Calculated properties

Hf(SeO4)2 (space group P-3m1) by r2SCAN+rVV10 → volume 14 Å³/atom
NaMnCrCl6 (space group P-31c) by r2SCAN+U → volume 23 Å³/atom
PdGa4 (space group P-42_1c) by r²SCAN → volume 17 Å³/atom
C4H8N10O4 (space group P21/c) by r2SCAN+rVV10 → volume 9 Å³/atom [measured: volume = 10.07 Å³/atom (296 K, diffraction)]
Sc2NiAl (space group Pmm2) by r²SCAN → volume 18 Å³/atom
Ca2LaAg2 (space group P4/mbm) by r²SCAN → volume 29 Å³/atom
La3Ti4O12 (space group Amm2) by r2SCAN+U → volume 12 Å³/atom
TaNbO4 (space group I41md) by r²SCAN → volume 12 Å³/atom
K3RhV2O8 (space group P-3m1) by r²SCAN → volume 14 Å³/atom
MgHfFe4 (space group F-43m) by r²SCAN → volume 14 Å³/atom
BaSrAsH (space group P63mc) by r2SCAN+rVV10 → volume 30 Å³/atom
Ce2AcNpO8 (space group Pmmm) by r²SCAN → volume 14 Å³/atom
Mo2Rh2Pt (space group C2/c) by r²SCAN → volume 15 Å³/atom
Zr2Ru3Al (space group P4/mmm) by r²SCAN → volume 16 Å³/atom
Cs2NbNiS4 (space group Fddd) by r2SCAN+rVV10 → volume 30 Å³/atom
Ca2Pd5Si3 (space group Ibam) by r²SCAN → volume 18 Å³/atom